{"compound": "diaspore (AlO(OH))", "space_group": "Pnma", "method": "RPBE", "lattice constant a [Å]": 9.613, "lattice constant b [Å]": 2.896, "lattice constant c [Å]": 4.508, "experiment": "a = 9.425, b = 2.845, c = 4.401 Å (diffraction, on the paper's own axes)"}
{"compound": "Ga2BaSi2O8", "space_group": "C2/c", "method": "DFT-LDA", "remark": "of the electrons alone, at long wavelengths", "refractive index": 1.70, "birefringence": 0.0200}
{"compound": "Rb2Cu2TiS4", "space_group": "P42/mcm", "system": "on the r2SCAN structure", "method": "LC-ωPBE", "computed band gap [eV]": 7.21, "experiment": "band gap 2.19 eV (optical absorption)"}
{"compound": "BSb", "space_group": "F-43m", "method": "r2SCAN+rVV10", "formation energy [eV/atom]": 0.30}
{"compound": "Al2ZnO4 spinel", "space_group": "Fd-3m", "method": "r2SCAN+rVV10", "remark": "without LO-TO splitting", "highest zone-center phonon frequency [cm-1]": 786, "experiment": "highest zone-centre phonon 758 cm⁻¹ (single crystal, Raman)"}
{"compound": "B2 ZrCo", "space_group": "Pm-3m", "method": "LAK", "formation energy [eV/atom]": -0.28, "experiment": "formation enthalpy -71.6 kJ/mol (298 K, direct synthesis calorimetry)"}
{"compound": "BaNaP3O9", "space_group": "P2_12_12_1", "method": "DFT (PBEsol)", "lattice constant a [Å]": 5.794, "lattice constant b [Å]": 11.084, "lattice constant c [Å]": 12.309, "experiment": "a = 5.785, b = 11.055, c = 12.278 Å (diffraction, on the paper's own axes)"}
{"compound": "stannite-type SnZnCu2Se4", "method": "AM05", "lattice constant a [Å]": 5.676, "lattice constant c [Å]": 11.346, "experiment": "a = 5.688, c = 11.401 Å (powder XRD)"}
{"compound": "Cr2ZnO4", "space_group": "Fd-3m", "method": "BLYP", "highest phonon at Γ with LO-TO splitting [cm⁻¹]": 630}
{"compound": "Ga3Ce3Ge2O10S3", "space_group": "P-62c", "method": "vdW-DF3-opt2", "lattice constant a [Å]": 10.113, "lattice constant c [Å]": 7.375}
{"compound": "Ni2SiO4", "space_group": "Fd-3m", "method": "LAK", "formation energy [eV/atom]": -2.09, "experiment": "formation enthalpy -1390 kJ/mol, or -2.058 eV/atom (powder, 298.15 K)"}
{"compound": "tetragonal AuCsCl3 perovskite", "space_group": "I4/mmm", "system": "on the r2SCAN+rVV10 structure", "method": "HSE06 hybrid DFT", "computed least direct gap [eV]": 1.03}